First-principles data

HSE06@PBE gives an ultrathin sheet of Al2 S1 Se1 a theoretical max. energy gap near EF of 2.869 eV and a theoretical energy gap between occupied and unoccupied states of 2.869 eV.
PBEsol predicts that a (112̄0) slab of 2H delafossite copper indium oxide (slab thickness = 5.0 Å) has a theoretical minimum direct band gap of 0.357 eV.
PBE gives N substituting for O (4-fold site) in HfZr2TiO8 (space group Fmm2) (1 in 16) a theoretical max. energy gap near EF of 2.178 eV and a theoretical energy gap between occupied and unoccupied states of 0.378 eV.
r2SCAN gives a neutral missing W atom in a sheet of tungsten(IV) telluride (WTe₂) (calculated in a cell of 36 atoms) a maximum local spin moment of 0.104 μ_B.
PBE+D3(BJ) gives In5GaSe6 (space group Cm) an electron effective mass m* of 0.07 mₑ.
PBE+D3(BJ) predicts that S1 Se2 (space group C2) has a D_calc of 4.404 g/cm^3, a mean distance to the closest neighbouring atom of 2.269 Å, an a-axis length of 6.895 Å, a unit-cell parameter b of 4.241 Å, a unit-cell edge length c of 4.900 Å and a lattice parameter β (conventional cell) of 91.25 °.
optB88-vdW gives a neutral Nb antisite on the Mo site in Mo1 Nb1 (space group Cmmm) (32-atom supercell at -1.5% (100) epitaxial strain) a density of states within about 0.4 eV of the Fermi energy of 0.675 states/eV per atom.
PBEsol predicts that Ni1 Ru1 Si2 (space group Pmn2₁) has a lowest zone-center optical phonon frequency (negative if imaginary) of 121.8 1/cm.
r2SCAN predicts that a thin film exposing the (100) face of Al1 Co1 Cu1 (thickness: approx. 7 Å) (remark: doubtful) has a density of states within about 0.2 eV of the Fermi energy of 0.864 states/eV per atom.
PBEsol gives GaAlAsP (space group Pm) a heat of formation of -0.4 eV per atom.
PBEsol predicts that a thin film exposing the (001) face of Au1 Ni1 Sn1 (roughly 12 Å in thickness, outermost Sn sites occupied by Pb) (remark: doubtful) has a density of states within about 0.2 eV of the Fermi energy of 0.649 states/eV per atom.
PET-OMAD-S (machine-learned potential) gives a (112̄0) slab of C1 Ge1 Si1 Sn1 (space group P3m1) (slab thickness = 7.5 Å) a γ_surf of 1.0 J/m2.
PET-OMat-S (machine-learned potential) gives Al3 In3 P2 Sb4 (space group P3m1) a Voigt–Reuss–Hill shear modulus of 24.59 GPa, a polycrystalline Young's modulus (Hill) of 62.87 GPa, an elastic tensor component C11 of 81.11 GPa, an elastic tensor component C12 of 29.95 GPa, an elastic tensor component C13 of 26.61 GPa and an elastic tensor component C33 of 97.97 GPa.
PBEsol gives TiGe2O6 (space group C2) a theoretical minimum direct band gap of 4.224 eV.
PBEsol predicts that magnesium metasilicate (MgSiO₃) (space group C2/m) has a shortest interatomic contact of 1.599 Å.
RPBE gives Sn substituting for Sb in Al3 As2 Sb1 (space group P3m1) (on 1 of 4 sublattice sites) (remark: doubtful: the moment doesn't fit the electron count, so bands are partly filled on this k-mesh) a total spin magnetic moment of the cell of 0.550 μ_B and a maximum local spin moment of 0.167 μ_B.
PBEsol gives an ultrathin sheet of Hf1 Pt1 S1 Se1 Te2 a theoretical bandgap of 0.0 eV.
PBE gives Ba1 Hf1 O9 Sr2 Ti2 (space group P3̄m1) an electron effective mass m* of 0.65 mₑ.
HSE06@PBE gives a (100) slab of β-GaAlO₃ (slab thickness = 17.7 Å) a theoretical minimum direct band gap of 4.764 eV. Measurements on GaAlO3 (alloy, R-3c) find a band gap of 6.45 eV (film, XPS energy-loss onset).
PBE gives an ultrathin sheet of Hf3 S1 Se7 Ti1 (space group Cm) (1-layer) an ionization energy of 5.5 eV.
MACE-MPA-0 (machine-learned potential) gives Se substituting for Br in rock-salt silver monobromide (on 1 of 16 sublattice sites) a ΔE_sub of 0.9 eV.
PW91 gives the (110) surface of zinc-blende GaN (space group F-43m) (9.7 Å film) an electron affinity χ of 4.3 eV. Experiment gives GaN (P63mc) an electron affinity of 4.1 eV (n-type).
r2SCAN gives Zr (space group Fm-3m) a mean atomic volume of 23 A^3/atom. In the lab, Zr (Im-3m) shows a volume of 23.72 Å³/atom (diffraction).
PBEsol gives Al5 As5 In1 P1 (space group Pm) an electron effective mass m* of 0.31 mₑ.
r2SCAN gives a (112̄0) slab of Al5 As3 P2 (space group R3m) (slab thickness = 7.9 Å) a γ_surf of 0.9 J/m2.
PBEsol gives Co1 Cu1 (space group P3̄m1) an a-axis length of 2.478 Å, a unit-cell edge length c of 8.174 Å, a D_calc of 9.359 g/cm^3, a mean distance to the closest neighbouring atom of 2.430 Å and a shortest interatomic contact of 2.382 Å.
PBE predicts that a (100) slab of rutile molybdenum(IV) oxide (slab thickness = 9.3 Å) has a γ_surf of 1.3 J/m2.
r2SCAN predicts that Pd1 S1 Se1 (space group P2₁/c) has a theoretical energy gap between occupied and unoccupied states of 0.024 eV.
r2SCAN gives an ultrathin sheet of boron nitride (BN) (space group P6̄m2) (1-layer) (remark: doubtful: it includes the strain energy of another functional's geometry) a heat of formation of -1.4 eV per atom.
PBE+D3(BJ) predicts that In4 S1 Se3 (space group C2/m) has a hole conductivity effective mass (directional harmonic mean) of 0.159 mₑ.
LDA gives Al1 Ga6 In1 N8 (space group Cm) (remark: doubtful: it includes the strain energy of another functional's geometry) a heat of formation of -0.7 eV per atom.
PBE+D3(BJ) gives Br1 C1 Y1 (space group C2/m) a density of states within about 0.2 eV of the Fermi energy of 0.276 states/eV per atom.